DFT results

PBEsol+D3(BJ) gives GaAl₃N₄ (P4̄m2, No. 115) (-3.6% biaxial strain in the (110) plane) (remark: without LO-TO splitting) a highest-frequency Γ mode without LO–TO splitting of 844 cm⁻¹.
PBE+D3(BJ) predicts that ZrSnS₄ (P3̄m1, No. 164) (remark: without LO-TO splitting) has a highest-frequency Γ mode without LO–TO splitting of 352 cm⁻¹.
PBE gives ScAlN₂ (R3̄m, No. 166) (remark: without LO-TO splitting) a highest-frequency Γ mode without LO–TO splitting of 668 cm⁻¹.
GFN1-xTB (tight binding) gives In₄P₂AsSb (P4̄m2, No. 115) (remark: without LO-TO splitting) a highest-frequency Γ mode without LO–TO splitting of 333 cm⁻¹.
PET-OMat-S (machine-learned potential) gives Ni6SiGe2 (P-6) (remark: without LO-TO splitting) a highest-frequency Γ mode without LO–TO splitting of 378 cm⁻¹.
SevenNet-0 (machine-learned potential) predicts that KScTi2O6 (Pmm2) (remark: without LO-TO splitting) has a highest-frequency Γ mode without LO–TO splitting of 767 cm⁻¹.
optB88-vdW predicts that wurtzite GaN (P63mc) (+2.4% uniaxial strain along [1-100], other dimensions held) (remark: without LO-TO splitting) has a highest-frequency Γ mode without LO–TO splitting of 642 cm⁻¹. When unstrained GaN (P63mc) is measured, the highest zone-centre phonon is 692 cm⁻¹ (300 K, inelastic x-ray scattering).
LDA gives wurtzite SiGe (+2% biaxial strain in the (0001) plane) (remark: without LO-TO splitting) a highest-frequency Γ mode without LO–TO splitting of 400 cm⁻¹. In the lab, Si0.5Ge0.5 (diamond-type random alloy, Fd-3m) shows a highest zone-centre phonon of 490 cm⁻¹ (film, 300 K, Raman scattering).
PBE gives barium hydride chloride (P6₃/mmc, No. 194) (remark: without LO-TO splitting) a highest-frequency Γ mode without LO–TO splitting of 894 cm⁻¹.
PBEsol gives KMgP (P4/nmm) (remark: without LO-TO splitting) a highest-frequency Γ mode without LO–TO splitting of 342 cm⁻¹.
PET-MAD-S 1.6 (machine-learned potential) gives InCuSn (I4/mmm, No. 139) (remark: without LO-TO splitting) a highest-frequency Γ mode without LO–TO splitting of 149 cm⁻¹.
PBEsol predicts that zabuyelite (Li2CO3) (C2/c) (+0.8% biaxial strain in the (001) plane) (remark: without LO-TO splitting) has a highest-frequency Γ mode without LO–TO splitting of 1475 cm⁻¹. Measurements on unstrained Li2CO3 (C2/c) find a highest zone-centre phonon of 1468 cm⁻¹ (powder, ATR infrared spectroscopy).
PET-MAD-S 1.6 (machine-learned potential) gives Ru₃Rh (Pm3̄m, No. 221) (+1% biaxial strain in the (110) plane) (remark: without LO-TO splitting) a highest-frequency Γ mode without LO–TO splitting of 180 cm⁻¹.
MACE-MPA-0+D3(BJ) (machine-learned potential) gives SrAgPO₄ (Cmcm, No. 63) (remark: without LO-TO splitting) a highest-frequency Γ mode without LO–TO splitting of 1009 cm⁻¹.
SevenNet-l3i5 (machine-learned potential) predicts that BaSrZr₂O₆ (I4̄2m, No. 121) (remark: without LO-TO splitting) has a highest-frequency Γ mode without LO–TO splitting of 776 cm⁻¹.
r2SCAN predicts that Al₃PAs₂ (Imm2, No. 44) (+2% uniaxial strain along [010]) (remark: without LO-TO splitting) has a highest-frequency Γ mode without LO–TO splitting of 412 cm⁻¹.
PET-OMat-S (machine-learned potential) gives cuprite-type silver oxide (-1.5% biaxial strain in the (001) plane) (remark: without LO-TO splitting) a highest-frequency Γ mode without LO–TO splitting of 529 cm⁻¹. In the lab, unstrained Ag2O (Pn-3m) shows a highest zone-centre phonon of 540 cm⁻¹ (powder, 300 K, far-infrared absorption).
PBEsol predicts that BaAgBi (P6₃/mmc, No. 194) (at 0.5 GPa) (remark: without LO-TO splitting) has a highest-frequency Γ mode without LO–TO splitting of 132 cm⁻¹.
PBEsol predicts that a freestanding sheet of AsSbSe₃ (remark: without LO-TO splitting) has a highest-frequency Γ mode without LO–TO splitting of 234 cm⁻¹.
PET-OMat-S (machine-learned potential) gives MnFe2Ni9 (P4/mmm) (remark: without LO-TO splitting) a highest-frequency Γ mode without LO–TO splitting of 283 cm⁻¹.
SevenNet-l3i5+D3(BJ) (machine-learned potential) predicts that AgSbO2 (P4mm) (remark: without LO-TO splitting) has a highest-frequency Γ mode without LO–TO splitting of 530 cm⁻¹.
PBE predicts that a freestanding sheet of CoC₂N₂S₂ (remark: without LO-TO splitting) has a highest-frequency Γ mode without LO–TO splitting of 2128 cm⁻¹.
MACE-MPA-0 (machine-learned potential) gives Li2SrTaNbS7 (Cmmm) (remark: doubtful: it relaxed to a cell whose proportions differ from the given one's by over 8%; without LO-TO splitting) a highest-frequency Γ mode without LO–TO splitting of 427 cm⁻¹.
PBEsol gives rock salt lithium chloride (+4.5% biaxial strain in the (110) plane, other dimensions held) (remark: without LO-TO splitting) a highest-frequency Γ mode without LO–TO splitting of 167 cm⁻¹. Experiment gives LiCl (Fm-3m) a highest zone-centre phonon of 201 cm⁻¹ (film, far-infrared transmission).